Calculated properties

[HSE] Ga2TeSe2 (P1): mean atomic volume = 27.8 Å³/atom; vs measured: Ga2TeSe2 (I41md): volume 28.26 Å³/atom (diffraction)